Simulation summary

With LDA, we obtain for HfZrAs4 (Pmn21) (-1.5% biaxial strain in the (100) plane) a lattice constant a of 3.684 Å, a lattice constant b of 6.613 Å, a lattice constant c of 8.768 Å, a density of 8.853 g/cm³, a mean distance to the nearest neighbour of 2.667 Å and a shortest distance from Zr to its first shell of neighbours of 2.690 Å.

With r²SCAN, we obtain for ZrHf₃C₃N (Pmmm, No. 47) a lattice constant a of 3.273 Å, a lattice constant b of 4.615 Å, a lattice constant c of 6.547 Å, a density of 11.37 g/cm³ and a mean distance to the nearest neighbour of 2.304 Å.

Calculations on calcite-type VBO₃ (R3̄c, No. 167) (under biaxial strain of -0.5% in the (0001) plane) with PBE yield a lattice constant a of 4.614 Å, a lattice constant c of 14.75 Å, a density of 4.021 g/cm³, a mean distance to the nearest neighbour of 1.515 Å, a shortest distance from B to its first shell of neighbours of 1.385 Å and a longest distance from B to its first shell of neighbours of 1.385 Å. When unstrained VBO3 (R-3c) is measured, a = 4.573, c = 14.32 Å (diffraction).

Calculations on MoTiSi₄ (Amm2, No. 38) with PBEsol yield a lattice constant a of 3.575 Å, a lattice constant b of 3.455 Å, a lattice constant c of 13.46 Å, a density of 5.116 g/cm³ and a mean distance to the nearest neighbour of 2.489 Å.